PbSi3O8 in Immm / PBE0 / net spin moment: 0.00 μB/atom
PbSb2S4 in R-3m / r2SCAN+rVV10 / layer exfoliation energy: 17.6 meV/Å²
TlAu(SeO4)2 in C2/m / r2SCAN+rVV10 / mean atomic volume: 14.9 Å³ per atom
Na2AlBS4 in C2/c / a symmetry test for piezoelectricity / magnitude of the longitudinal piezoelectric coefficient d_33 along c: 0.0 pC/N / maximum thickness-extensional electromechanical coupling k_t²: 0.0 % / maximum longitudinal piezoelectric coefficient d_33: 0.0 pC/N / maximum longitudinal piezoelectric stress coefficient: 0.00 C/m² / largest thin-film transverse piezoelectric coefficient e31,f: 0.00 C/m² / g_33,max: 0 mV m/N
K4ZnSb2 in R-3m / r2SCAN+rVV10 / formation energy: -0.54 eV atom⁻¹
Ca3PbS4 in Pmmm / HSE06 / theoretical smallest direct band-gap energy E_g,dir: 2.85 eV / mass density: 3.92 g/cc / E_hull (compound itself excluded from the hull): 16 meV per atom
RuSb in P213 / r²SCAN / mean atomic volume: 18.7 Å³ per atom [expt.: RuSb (Pnma): volume = 18.15 Å³/atom (diffraction)]
Al4Te3SBr4 in P1 / r2SCAN+rVV10 / theoretical band-gap energy: 3.54 eV